First-principles data

Mg4ZnO5 (Immm), (001) surface, 22.1 Å film
functional: PBEsol+D3(BJ)
calculated minimum direct band gap: 1.902 eV

BaCl₈La₂(100) slab (C2/m, #12), 8.4 Å thick film
functional: PBE+D3(BJ)
calculated minimum direct band gap: 3.981 eV

Cd2MgS3 (P3m1), (11-20) surface, 8.2 Å film
functional: HSE06@PBE
calculated minimum direct band gap: 3.101 eV

Cd₂MgO₃ (P-3m1, #164)
functional: DFT (PBE)
calculated minimum direct band gap: 0.565 eV

Al₂O₅Si(001) slab (Cmcm, #63), 4.5 Å thick film
functional: HSE06@PBE
calculated minimum direct band gap: 4.623 eV
expt.: bulk Al2O5Si (Pnma): band gap = 9.1 eV (single crystal, XPS valence edge plus core-level electron energy loss onset)

ordered Hf₀.₅Zr₀.₅O₂(100) slab (I-4m2, #119), 4.0 Å thick film
functional: DFT (PBEsol)
calculated minimum direct band gap: 4.795 eV

As₂Se₃ (C2/m, #12), two-dimensional crystal, 2-layer
functional: HSE06@PBE
calculated minimum direct band gap: 1.242 eV
expt.: bulk As2Se3 (phase not stated): smallest direct gap = 2.0 eV (single crystal, 300 K, optical absorption)

ordered Ge₀.₅Si₀.₅O₂ (C222₁, #20)
functional: HSE06@PBE
calculated minimum direct band gap: 6.124 eV

AsCd₂Cl(11-20) slab (P3m1, #156), 9.0 Å thick film
functional: HSE06 hybrid DFT
calculated minimum direct band gap: 1.448 eV

Al₂O₃(11-20) slab (R-3, #148), 4.8 Å thick film
functional: PBE0@PBE
calculated minimum direct band gap: 6.057 eV
expt.: bulk Al2O3 (α (sapphire), R-3c): band gap = 8.8 eV

InN₃Sc₂(010) slab (Immm, #71), 9.1 Å thick film
functional: GLLB-SC
calculated minimum direct band gap: 3.048 eV

ordered Si₀.₅Sn₀.₅(100) slab (Pmm2, #25), 6.3 Å thick hydrogen-passivated film
functional: DFT (PBEsol)
calculated minimum direct band gap: 1.317 eV